Simulation summary

Task: estimate the PET-OMat-S (machine-learned potential) result for Mg2Cd2Te3Se [C2].
Answer: formation energy -0.73 eV/atom

Task: estimate the PET-OMAD-S (machine-learned potential) result for PtPdTe4 [P21/c].
Answer: formation energy -0.27 eV/atom

Q: What does PET-OMat-S (machine-learned potential) give for Al5P3As2 [Imm2]?
A: The formation energy is -0.57 eV/atom.

Task: estimate the LDA result for MoWSi4 [Cmmm] (remark: doubtful: it includes the strain energy of another functional's geometry).
Answer: formation energy -0.50 eV/atom

Task: estimate the PET-OMAD-S+D3(BJ) (machine-learned potential) result for ScBiSb2Te6 [Pm].
Answer: formation energy -0.40 eV/atom

Task: estimate the r2SCAN+rVV10 result for W14TaMo intermetallic [I-42m] (remark: doubtful: it includes the strain energy of another functional's geometry).
Answer: formation energy 0.09 eV/atom

Q: What does PBE give for PdAu [Pm-3m]?
A: The formation energy is -0.07 eV/atom.

Q: What does PBE give for LiSc2NbO6 [Pm] (remark: doubtful: it includes the strain energy of another functional's geometry)?
A: The formation energy is -2.95 eV/atom.

Task: estimate the LDA result for M-YTaO4 (remark: doubtful: it includes the strain energy of another functional's geometry).
Answer: formation energy -3.65 eV/atom
In the lab, it shows a formation enthalpy of -2067 kJ/mol (powder, 298 K, oxide melt solution calorimetry).

Task: estimate the TPSS result for HfZrS3O [Amm2] (remark: doubtful: it includes the strain energy of another functional's geometry).
Answer: formation energy -1.94 eV/atom

Q: What does SevenNet-0 (machine-learned potential) give for lithium-intercalated graphite (LiC6)?
A: The formation energy is -0.11 eV/atom.

Task: estimate the LDA result for PbSiN2 [P3m1] (remark: doubtful: it includes the strain energy of another functional's geometry).
Answer: formation energy -0.41 eV/atom

Task: estimate the LDA result for 3R-NbS2 (remark: doubtful: it includes the strain energy of another functional's geometry).
Answer: formation energy -1.19 eV/atom
In the lab, NbS2 (phase not stated) shows a formation enthalpy of -356 kJ/mol (298.15 K).

Q: What does PBE give for a 2D sheet of tungsten vanadium molybdenum oxide (WV2MoO10) [P-4] (1 layer) (remark: doubtful: it includes the strain energy of another functional's geometry)?
A: The formation energy is -2.14 eV/atom.

Q: What does PBE give for AgIn2 intermetallic [P-3m1]?
A: The formation energy is 0.01 eV/atom.

Task: estimate the PBE result for cobalt nickel silicide (CoNiSi4) [P4/mmm] (remark: doubtful: it includes the strain energy of another functional's geometry).
Answer: formation energy -0.43 eV/atom

Q: What does PBE give for gallium aluminum nitride (GaAlN2) [P3m1]?
A: The formation energy is -0.93 eV/atom.

Q: What does PBEsol give for cubic Mn3Ga [Fm-3m] (remark: not the ground state)?
A: The formation energy is 0.00 eV/atom.

Q: What does rev-vdW-DF2 give for Janus PtSSe?
A: The formation energy is -0.44 eV/atom.

Task: estimate the PBEsol result for tantalum molybdenum nitride (TaMoN2) [P-6].
Answer: formation energy -0.79 eV/atom

Q: What does SevenNet-l3i5 (machine-learned potential) give for potassium rhodium fluoride (K2RhF6) [P-3m1]?
A: The formation energy is -2.25 eV/atom.

Task: estimate the LDA result for Nb3AsP2 [Cm] (remark: doubtful: it includes the strain energy of another functional's geometry).
Answer: formation energy -1.01 eV/atom

Task: estimate the SevenNet-0 (machine-learned potential) result for BaS3 [P-421m].
Answer: formation energy -1.08 eV/atom

Q: What does PET-MAD-S 1.6 (machine-learned potential) give for In6PAs5 [Pm]?
A: The formation energy is -0.38 eV/atom.

Task: estimate the LDA result for tin lead silicide (Sn2Pb5Si) [Pm].
Answer: formation energy 0.23 eV/atom

Q: What does PBE+D3(BJ) give for Sn2S3Se [Cm]?
A: The formation energy is -0.50 eV/atom.

Q: What does MACE-MPA-0 (machine-learned potential) give for MgZnCdHgSe4 [Pm]?
A: The formation energy is -0.70 eV/atom.

Q: What does PET-MAD-S 1.6+D3(BJ) (machine-learned potential) give for In2Ga2Se3Te [Pm]?
A: The formation energy is -0.59 eV/atom.

Q: What does MACE-MPA-0 (machine-learned potential) give for Ta2NbWCo12 intermetallic [I4/mmm]?
A: The formation energy is -0.17 eV/atom.

Q: What does PBE give for magnesium zinc oxide (Mg2Zn3O5) [Imm2]?
A: The formation energy is -1.95 eV/atom.

Task: estimate the PBE result for yttrium niobium oxide (YNbO4) [P2/c] (remark: doubtful: it includes the strain energy of another functional's geometry).
Answer: formation energy -3.15 eV/atom

Q: What does LDA give for InGaNSb [P3m1] (remark: doubtful: it includes the strain energy of another functional's geometry)?
A: The formation energy is 0.03 eV/atom.